Crystal & Symmetry & Case & Functional & Cell volume per atom [Å3/atom] & measured \\
\hline
orthorhombic Sc$_2$TeS$_2$ & Immm, #71 & - & r²SCAN+rVV10 & 24.9 & - \\
tetragonal CoNbO$_4$ & I4$_1$md, #109 & - & r2SCAN & 10.2 & CoNbO4 (C2/m): volume 11.76 Å³/atom (diffraction) \\
MnCoGa2 & P4/mmm & - & r2SCAN & 12.8 & MnCoGa2 (Fm-3m): volume 12.47 Å³/atom (diffraction) \\
Pb15Zr16TiO48 & P1 & no spin & r2SCAN & 14.5 & - \\